[SevenNet-l3i5 (machine-learned potential)] Ru3PtNiAl5 [P4mm]: volume = 14 Å³ per atom
[PET-MAD-S 1.6 (machine-learned potential)] Ga3B3As4Sb2 [P3m1], -1.2% biaxial strain in the (0001) plane: volume = 19 Å³ per atom
[PET-MAD-S 1.6 (machine-learned potential)] Mg2RhAl3 [R-3m], at 5 GPa: volume = 16 Å³ per atom
[PET-OMat-S (machine-learned potential)] Ag2Co2PtAl5 [C2/m]: volume = 14 Å³ per atom
[r2SCAN] Co2CuAl4 [R-3m]: volume = 13 Å³ per atom
[LAK] Mg2YSbO6 [R3]: volume = 12 Å³ per atom
[GFN1-xTB (tight binding)] ordered Ga0.75Al0.25As [P3m1]: volume = 23 Å³ per atom
[r2SCAN] CeIrAl4Ga2 [P4/mmm]: volume = 18 Å³ per atom
[PBEsol] HfNiSi3 [P2/m]: volume = 15 Å³ per atom
[PBEsol] FeSi2 [Cmce], at 6 GPa: volume = 12 Å³ per atom [experiment: FeSi2 (Cmce) at ambient pressure: volume = 12.54 Å³/atom (diffraction)]
[MS2] hcp copper: volume = 11 Å³ per atom [experiment: Cu (Fm-3m): volume = 11.58 Å³/atom (diffraction)]
[SevenNet-l3i5 (machine-learned potential)] RuNi4Al5 [P4/mmm], [001] axis strained uniaxially by +1.5%: volume = 12 Å³ per atom